Compound & Symmetry & Case & Method & Remark & Atomic volume [A^3/atom] & measured \\
\hline
ReNi5 & Cmmm & - & PBEsol & - & 11.0 & - \\
cubic BaFeO3 & Pm-3m & - & PBEsol+U & - & 12.2 & BaFeO3 (R3m): volume 13.08 Å³/atom (293 K, diffraction) \\
CdInGaSe2Te2 & C2 & - & HSEsol & - & 30.2 & - \\
MgTiZnPt & F-43m & - & PBEsol & - & 15.3 & - \\
Si5C & Imm2 & at 4.5 GPa & Tersoff (force field) & doubtful: it relaxed to a cell whose proportions differ from the given one's by over 8% & 15.4 & - \\
SbP (antimony monophosphide) & P-3m1 & - & HSE06+D3(BJ) & - & 24.2 & - \\
H3SBr & R3m & -1.5% uniaxial strain along [1-100] & rVV10 & - & 15.2 & - \\
Mg3Rh2PtIn3 & P-62m & - & HSE06 & - & 17.7 & - \\
Cs2AlBr5 & P4/mmm & - & PBEsol+D3(BJ) & - & 34.5 & - \\
Ag2Al2SSe3 & C2 & +1.2% uniaxial strain along [100] & PET-OMAD-S (machine-learned potential) & - & 23.2 & - \\
Al5As4Sb & I-4 & +0.8% uniaxial strain along [001] & GFN1-xTB (tight binding) & - & 22.4 & - \\
In5Ga2Sb3As4 & R3m & -2.4% uniaxial strain along [0001] & CHGNet 0.3.0 (machine-learned potential) & - & 30.4 & - \\
NaInSTe & Cc & - & WC & - & 31.3 & - \\
PtRh2 & P-3m1 & - & PBEsol & - & 14.0 & - \\
TaGeSi & I4mm & - & PBEsol & - & 15.1 & - \\
Ca2In4S7O & R3m & - & r²SCAN & - & 23.0 & - \\
Ta2V3Mn & R-3m & - & LDA & - & 13.8 & - \\
Hf2ZrS3Se3 & P3m1 & at 2 GPa & optB88-vdW & - & 23.1 & - \\
MgHf2B6 & P6/mmm & - & HSE06 & - & 9.8 & - \\
CaLaPdZn & F-43m & - & LDA & - & 22.3 & - \\
Ba3Sc2ZrO9 & P-3m1 & - & MACE-MPA-0 (machine-learned potential) & - & 15.1 & - \\
Ag2Au & I4/mmm & - & MACE-MPA-0 (machine-learned potential) & - & 18.0 & - \\
chalcopyrite ZnSnAs2 & I-42d & - & HSE12s+SOC & - & 25.5 & volume 25.04 Å³/atom (diffraction) \\
CaAg5 & P6/mmm & - & PBEsol+SOC & - & 20.1 & - \\